First-principles data

## tin monoxide, sheet
DFT (PBEsol) results
theoretical band gap Eg: 2.44 eV

## Ga6Al2N7P (No. 8)
PET-OMat-S (machine-learned potential) results
remark: without LO-TO splitting
highest phonon wavenumber at q = 0 (without LO–TO splitting): 714 1/cm

## MgCd2ZnO4 (Pm), +3.6% biaxial strain in the (001) plane
PBE0 results
theoretical Eg (direct): 2.717 eV

## tin diselenide, sheet
HSE06 hybrid DFT results
electron affinity χ: 5.19 eV

## SnGe2SeTe2 (No. 44), under biaxial strain of +2.4% in the (001) plane
DFT (PBE) results
energy relative to the unstrained structure: 8.583 meV per atom
mean in-plane stress (negative in compression): 2.007 GPa

## B2NSb (No. 160)
DFT (PBE) results
volume: 12.4 Å^3/atom

## Pb2TiSnO6 (Amm2)
LAK results
remark: doubtful: it includes the strain energy of another functional's geometry
ΔHf: -2.17 eV per atom

## PbHf3C2Ge2 (No. 35)
DFT (PBE) results
volume: 22.3 Å^3/atom

## CsBaBr3 (No. 62)
DFT (PBE) results
volume: 47.3 Å^3/atom

## CaTi3O6 (No. 123)
vdW-DF-cx results
remark: doubtful: it includes the strain energy of another functional's geometry
ΔHf: -2.97 eV per atom

## GaB2N2P (No. 156)
PET-OMAD-S (machine-learned potential) results
volume: 9.7 Å^3/atom

## wurtzite gallium arsenide (No. 186), under biaxial strain of +2.4% in the (0001) plane
DFT (PBE) results
remark: without LO-TO splitting
highest phonon wavenumber at q = 0 (without LO–TO splitting): 232 1/cm
expt.: GaAs (P63mc): highest zone-centre phonon = 267 cm⁻¹ (nanostructure, Raman scattering at room temperature)